- CuInSe2 (space group R-3m), +1.5% biaxial strain in the (0001) plane: MACE-MPA-0 (machine-learned potential) cell volume per atom 21.1 Å³ per atom [experiment: unstrained CuInSe2 (I-42d): volume 24.30 Å³/atom (293 K, diffraction)]
- TiZrO₄ (space group P4̄2₁m), -1% uniaxial strain along [001]: PBEsol cell volume per atom 11.5 Å³ per atom
- Pb₂SeS (space group P4/mmm), -1.5% biaxial strain in the (001) plane: TPSS cell volume per atom 27.3 Å³ per atom
- InCaCl₃ (space group R3m): AM05 cell volume per atom 31.9 Å³ per atom
- CdGeTeO₆ (space group P3̄1m): MACE-MPA-0 (machine-learned potential) cell volume per atom 13.6 Å³ per atom
- TiCuInCl₆ (space group P312), +1.5% biaxial strain in the (0001) plane: PET-OMAD-S (machine-learned potential) cell volume per atom 25.3 Å³ per atom
- TaNb2WSe8 (space group Pmm2): r²SCAN+D3(BJ) cell volume per atom 21.8 Å³ per atom
- Pb3O4 (space group P42/mbc), -1.2% uniaxial strain along [110]: r2SCAN cell volume per atom 18.7 Å³ per atom [experiment: unstrained Pb3O4 (P42/mbc): volume 18.20 Å³/atom (293 K, diffraction)]
- TiZrPb₂O₆ (space group P4/mmm): revTPSS cell volume per atom 13.4 Å³ per atom
- Ir7Pt (space group Fmm2): PBEsol cell volume per atom 14.3 Å³ per atom
- InSc₂O (space group R3̄m): r2SCAN cell volume per atom 16.9 Å³ per atom
- CuNb (space group Pm-3m): r2SCAN cell volume per atom 15.2 Å³ per atom
- Sm2Au2In (space group Cmmm): MACE-MPA-0 (machine-learned potential) cell volume per atom 25.2 Å³ per atom
- AlMoIrRh (space group Pmmm): LDA cell volume per atom 14.0 Å³ per atom
- AgYS₂ (space group C2/m): r2SCAN cell volume per atom 23.4 Å³ per atom
- Ga₆PdBa (space group P4/mmm): r2SCAN cell volume per atom 20.2 Å³ per atom